- BaZnO2 in Pna21, (100) surface, 12.6 Å film: MS0 electron affinity χ 0.72 eV
- (1 1 0) tetragonal Cr4Rh4Ni5 surface in I4/m, 19.4 Å film: PBEsol (remark: doubtful) vacuum work function 4.45 eV
- tetragonal BaAl2Sn2 in I4/mmm: PET-OMat-S (machine-learned potential) (remark: without LO-TO splitting) highest-frequency Γ mode without LO–TO splitting 230 cm^-1
- tetragonal Ca8Pt5Au in I-4, neutral V_Ca defect (site 1 of 2), 28-atom cell, from the pure elements: HSE06 (remark: doubtful: it includes the strain energy of another functional's geometry) E_form 1.33 eV
- WRh8 in I4/mmm: PET-OMAD-S (machine-learned potential) B0 281 GPa
- tetragonal Mg3Zn2Sn in P4/mmm: r²SCAN (remark: doubtful) electronic DOS in a window of about ±0.4 eV centered on the Fermi energy 0.292 states/eV per atom
- monoclinic Pb3Sn2SeTe4 in Cm, P_Te defect (site 2 of 4), 1 in 12: PBEsol ΔE_sub 1.18 eV
- (1 1 0) tetragonal Y5Ir4Ni surface in P4/mmm, 4.7 Å film: r2SCAN+rVV10 vacuum work function 3.26 eV
- orthorhombic Sn2Se3 (tin sesquiselenide) in Pnma, (0 1 0) face, 6.0 Å film: r²SCAN surface energy γ 0.34 J m⁻²
- (1 0 0) tetragonal CeAu4Zn2 surface in I4/mmm, 3.5 Å film: r2SCAN+SOC magnetization M 0.18 μB per atom
- LiC2HO2 in P-1, (010) surface, 14.1 Å film: N12 ionisation energy 6.21 eV
- Ni2Ga2Al, film with its surfaces parallel to the (11-20) planes, about 8 Å thick (on the ordered crystal's own axes): HISS calculated Eg 0.00 eV
- (1 1 0) orthorhombic ordered ZrIn0.5Al0.5 surface in Pmmm, 5.0 Å film: AM05 surface energy γ 1.64 J m⁻²
- rhombohedral KNaHg2Br6 in R-3: EV93 mean high-frequency relative permittivity 3.228, isotropically averaged refractive index n(λ → ∞) 1.797, refractive index difference ne − no -0.231
- skippenite (Bi2Se2Te), Br_Te defect, 1 in 7: HSE06+D3(BJ) (remark: doubtful: the k-mesh, or the interpolation on it, may be too coarse) calculated largest spacing between adjacent energy levels near the Fermi level 0.916 eV; vs measured: undoped Bi2Se2Te (alloy, R-3m): band gap = 0.25 eV (ARPES at 10-80 K)
- orthorhombic V2TiMoS8 in Pmm2, P_S defect (next to 2 Mo and 1 V), 12.5% P: M06-SX net μ_spin per cell 1.665 μ_B, max. atomic spin moment ms 1.765 μ_B
- (1 0 0) tetragonal CrIr2Rh surface in I4/mmm, 7.5 Å film: LDA (remark: doubtful: it includes the strain energy of another functional's geometry) surface energy γ 3.71 J m⁻²
- CdHgS2 in P-4m2, (100) surface, 14.5 Å film: HISS calculated Eg 2.00 eV
- rhombohedral Ba2LaTaO6 in R-3, Lu_Ba defect, 1 in 8: r²SCAN ΔE_sub 1.69 eV
- monoclinic Sr2Na4Se3S in Cm: PBEsol+D3(BJ) (remark: doubtful: it includes the strain energy of another functional's geometry) enthalpy of formation -1.60 eV/atom
- HfZrTiPtAu2Al3 in Pm: LDA electronic DOS in a window of about ±0.4 eV centered on the Fermi energy 0.513 states/eV per atom
- BaCaGe in Pnma: r²SCAN calculated Eg 0.47 eV
- Rb2NiSb2 in Cmcm, (100) surface, 11.0 Å film: HSE06 (remark: doubtful: it includes the strain energy of another functional's geometry) surface energy γ 0.28 J m⁻²
- (1 1 0) orthorhombic ScGa2N3 surface in Cmc21, 9.7 Å film: r2SCAN+D3(BJ)-ATM+SOC (remark: doubtful: it includes the strain energy of another functional's geometry) surface energy γ 1.75 J m⁻²
- (1 0 0) tetragonal Ti2In3 surface in P4/m, 10.1 Å film: HSEsol (remark: doubtful: it includes the strain energy of another functional's geometry) surface energy γ 1.48 J m⁻²
- β-lithium orthotantalate, Ge_Ta defect, 1 in 4: r²SCAN net μ_spin per cell 1 μ_B, max. atomic spin moment ms 0.450 μ_B
- tetragonal PuOF (plutonium oxyfluoride) in P4/nmm, (1 0 0) face, 5.9 Å film: r²SCAN ionisation energy 1.93 eV
- Cd3Zn2Te4Se in Cm: r²SCAN directionally averaged hole effective mass (harmonic mean) 0.227 m₀, shear modulus (VRH average) 17.78 GPa, E_Hill 47.19 GPa, ΔE_mix vs. Cm Cd3Zn2Se5 and Cm Cd3Zn2Te5 13.82 meV atom⁻¹, isotropic Poisson ratio (VRH) 0.327, longitudinal acoustic velocity (polycrystalline average) 3.496 km/s
- (1 1 0) zinc blende beryllia surface, 5.4 Å film: PBEsol ionisation energy 7.25 eV
- (1 0 1) tetragonal VMoRu surface in P4/nmm, 11.5 Å film: SOGGA vacuum work function 4.00 eV
- La3GeS2 in P-3m1, (11-20) surface, 6.4 Å film: LDA electronic DOS in a window of about ±0.2 eV centered on the Fermi energy 0.853 states/eV per atom
- (0 0 1) monoclinic wolframite-type copper(II) tungstate surface, 5.0 Å film: AM05 (remark: not the ground state; doubtful: it includes the strain energy of another functional's geometry) surface energy γ 0.73 J m⁻²